Simulation summary

- CoRh in Cmcm: PBEsol (remark: not the ground state) volume 12.2 Å³/atom
- Ag6AsPO8 in P23, No. 195: PBE volume 14.8 Å³/atom
- rock-salt PbSe: PBE volume 30.1 Å³/atom [experiment: volume = 28.71 Å³/atom (diffraction)]
- normal spinel MgIn2O4: r2SCAN volume 12.8 Å³/atom
- In3ScO6 in R3, No. 146: PBE volume 12.9 Å³/atom
- Cs2PtC2 in P-3m1, +3% uniaxial strain along [0001]: PBE volume 30.8 Å³/atom [experiment: unstrained Cs2PtC2 (P-3m1): volume = 28.71 Å³/atom (diffraction)]
- CsW2N6 in Fd-3m, No. 227: PET-MAD-S 1.6 (machine-learned potential) volume 17.7 Å³/atom
- ordered In0.25Ga0.75Sb in P3m1, No. 156, -1.5% biaxial strain in the (0001) plane: PET-OMat-S (machine-learned potential) volume 31.0 Å³/atom
- Si3N4 in P63/m, No. 176, at 15 GPa, started as P63/m: SevenNet-0+D3(BJ) (machine-learned potential) volume 9.9 Å³/atom [experiment: Si3N4 (P63/m) at ambient pressure: volume = 10.39 Å³/atom (200 K, diffraction)]
- ordered TaWSe3.5Te0.5 in P1, No. 1, +0.8% uniaxial strain along [001]: r2SCAN+D3(BJ) volume 22.0 Å³/atom
- HfTi5Si6 in Pmmm, at 10 GPa: PET-MAD-S 1.6 (machine-learned potential) volume 13.9 Å³/atom
- Cd3Hg2S3Se2 in R3m, -0.5% biaxial strain in the (0001) plane: PBEsol+D3 volume 25.1 Å³/atom
- Ge6TeSe5 in Cm, No. 8, -1.2% uniaxial strain along [001]: PBEsol volume 22.4 Å³/atom
- LuF3 in P-3c1, No. 165, +3.6% uniaxial strain along [0001]: MACE-MPA-0 (machine-learned potential) volume 11.2 Å³/atom
- ordered Hf0.5Zr0.5O2 in Pc, No. 7, at 4 GPa: PBEsol volume 11.2 Å³/atom
- AgCu2Au in P3m1, No. 156, +2.4% biaxial strain in the (10-10) plane: revPBE volume 16.0 Å³/atom